In the lab, C (graphene, P63/mmc) shows a work function of 4.6 eV (monolayer). We ran DFT (LDA) on a two-dimensional structure of C (R-3m) (1 layer) (remark: doubtful) and found that its work function is 4.65 eV.
When the (001) facet of FeB-type SiTi (Pnma) (5.0 Å film) is calculated with DFT-PBE, the work function is 4.30 eV.
When AlGaInN$_4$Y (Cm) is calculated with DFT-PBE (remark: doubtful: it includes the strain energy of another functional's geometry), the energy of mixing from In2GaAlN4 and Y2GaAlN4 in the Cm structure is 6.635 meV/atom.
We ran DFT-PBE on B$_4$Fe$_3$Ni$_5$ (Pm) and found that its magnetic moment is 0.56 μB/atom.
When GeSi$_5$Sn$_2$ (Cm) is calculated with DFT-PBEsol, the volume is 23.5 Å³/atom.
When the (110) facet of CdPtY (I4mm) (7.8 Å film) is calculated with DFT-PBEsol, the mean distance to the nearest neighbour is 2.848 Å, the distance between the film's outermost nuclei is 5.380 Å and the shortest distance between two atoms is 2.779 Å.
We ran DFT (LDA) on a two-dimensional structure of O$_2$PbSn (P4/nmm) (2 layers) and found that its electron affinity is 3.84 eV.
In the lab, GaSb (zinc blende, F-43m) shows an electron affinity of 4.06 eV. We ran DFT (LDA) on the (10-10) facet of wurtzite GaSb (P6$_3$mc) (15.2 Å film) and found that its electron affinity is 4.39 eV.
We ran DFT-PBE on ILiNiO$_6$ (P312) and found that its shear modulus (Hill average) is 28.95 GPa, its Young's modulus (Hill average) is 75.67 GPa, its elastic constant C11 is 219.4 GPa, its elastic constant C12 is 76.26 GPa and its elastic constant C13 is 12.85 GPa.
We ran PET-OMat-S (machine-learned potential) on CuNa$_2$S$_4$Ti (P-6m2) and found that its formation energy is -0.76 eV/atom.
When the (100) facet of AsCuSiZr (P4/nmm) (7.3 Å film) is calculated with PET-MAD-S 1.6 (machine-learned potential), the surface energy is 1.73 J/m2.
We ran DFT-PBEsol on the (010) facet of α-GaHO$_2$ (7.4 Å film) and found that its surface energy is 1.37 J/m2.
When the (0 1 0) surface of Ge3SSeTe (Cm) (4.0 Å slab) is calculated with DFT-PBE, the surface energy is 0.16 J/m2.
We ran DFT-PBE on AlGa$_3$Sc$_2$Si$_4$Ta$_2$ (C2) and found that its computed band gap is 0.00 eV.
We ran PW91 on the (001) facet of rocksalt PbSe (Fm-3m) (15.3 Å film) and found that its ionization potential is 4.56 eV.
When the (11-20) surface of RuPdSi4 (R-3m) (4.0 Å film) is calculated with DFT-PBE, the work function is 4.68 eV.
When Au substituting for Pd (site 2 of 3) in Y3Pd4 (R-3) (1 in 16) is calculated with DFT-PBEsol, the substitution energy is 0.16 eV.
We ran DFT-PBEsol on Ga$_2$La (Cmmm) (under -2.4% of biaxial strain in the (11-20) plane) and found that its density of states within about 0.4 eV of the Fermi level is 0.639 states/eV per atom.
When a neutral O monovacancy (site 2 of 4) in AlCdInO$_4$ (R3m) (28-atom cell) is calculated with HSE06@PBE, the computed widest gap near the Fermi level is 1.434 eV and the computed gap between filled and empty levels is 0.431 eV.
We ran revTPSS on a neutral O vacancy (site 2 of 4) in Mg5ZnO6 (P-6m2) (36-atom cell, from the pure elements) (remark: doubtful: it includes the strain energy of another functional's geometry) and found that its formation energy is 6.35 eV.
We ran PET-OMAD-S (machine-learned potential) on a neutral P vacancy in InP (I-4m2) (under +2% of biaxial strain in the (001) plane, 32-atom cell, In-rich) and found that its formation energy is 1.98 eV.
We ran PBE+D3(BJ) on a two-dimensional structure of monoclinic As$_2$Se$_3$ (3 layers) and found that its electron affinity is 3.98 eV.
When the (10-10) facet of Cd$_3$In (R-3m) (3.9 Å film) is calculated with DFT-PBE, the mean distance to the nearest neighbour is 3.063 Å, the distance between the film's outermost nuclei is 3.490 Å and the shortest distance between two atoms is 2.956 Å.
We ran MACE-MPA-0 (machine-learned potential) on the (10-10) facet of CoGe$_2$ (P-3m1) (7.9 Å film) and found that its surface energy is 0.58 J/m2.
We ran DFT (LDA) on a two-dimensional structure of S$_3$Ti (P2$_1$/m) (2 layers) and found that its ionization potential is 5.58 eV.
We ran DFT-PBEsol on the (100) surface of Cs3BrI2 (Cmmm) (9.4 Å film) and found that its mean distance to the nearest neighbour is 3.762 Å, its distance between the film's outermost nuclei is 6.366 Å and its shortest distance between two atoms is 3.704 Å.
When MgSe$_2$Zn (P3m1) is calculated with HSE06@PBE, the computed band gap is 2.47 eV.
When a neutral Al monovacancy in AlSb (I-4m2) (under +1.6% of biaxial strain in the (001) plane, 54-atom cell, Al-rich) is calculated with r²SCAN+rVV10 (remark: doubtful: it includes the strain energy of another functional's geometry), the formation energy is 2.97 eV.
When the (010) surface of Ge2BiSbTe5 (Cm) (9.3 Å film) is calculated with DFT-PBE, the ionization potential is 4.62 eV.
When the (10-10) facet of HfN$_2$Ti (P-3m1) (10.7 Å film) is calculated with DFT-PBE, the density of states at the Fermi level is 0.424 states/eV per atom.
When O$_6$Sr$_2$TiZr (P4/mmm) is calculated with DFT-r2SCAN, the volume is 13.1 Å³/atom.
We ran DFT-PBEsol on a S substitutional on Sb (site 3 of 3) in Al$_4$AsSb$_3$ (R3m) (under +3% of biaxial strain in the (0001) plane ({111} on the underlying cubic axes), 1 in 12) and found that its computed gap between filled and empty levels is 0.000 eV and its computed widest gap near the Fermi level is 0.223 eV.